Computed values

compound, symmetry, case, functional, result, lab value
InAlP2, R3m, +1.2% uniaxial strain along [11-20], DFT-LDA, conduction-band effective mass 0.37 m_e, -
Cu4In3GaO8, P2/m, at 12 GPa, r2SCAN+D3(BJ), conduction-band effective mass 0.50 m_e, -
NiAs-type MoN, P63/mmc, +1.5% uniaxial strain along [1-100], MACE-MPA-0 (machine-learned potential), strain-induced change in total energy 3.480 meV per atom; axial stress under uniaxial loading (tensile positive) 7.368 GPa, -
Cd3Zn3S4Se2, P3m1, "-3% biaxial strain in the (0001) plane, other dimensions held", PET-MAD-S 1.6 (machine-learned potential), strain-induced change in total energy 18.89 meV per atom; mean in-plane stress σ∥ (positive = tensile) -4.556 GPa, -
In3PAsSb, Cm, -, r2SCAN meta-GGA, cell length a 14.51 Å; cell parameter along the b axis 4.374 Å; c-axis length 6.183 Å; volumetric mass density 5.352 g/cm³; mean nearest-neighbour distance 2.622 Å; lattice angle β of the conventional cell 115.2 degrees, -
Cu3In5, Pm, -1% (001) biaxial strain, PET-OMat-S (machine-learned potential), strain-induced change in total energy 0.746 meV per atom; mean in-plane stress σ∥ (positive = tensile) -0.580 GPa, -
Ta2WPtSi4, Pm, +1.5% uniaxial strain along [010], DFT (PBE), V/N 15.2 Å³ per atom, -
AgIn2, R3m, -, DFT (PBE), V/N 23.8 Å³ per atom, AgIn2 (I4/mcm): volume 22.17 Å³/atom (diffraction)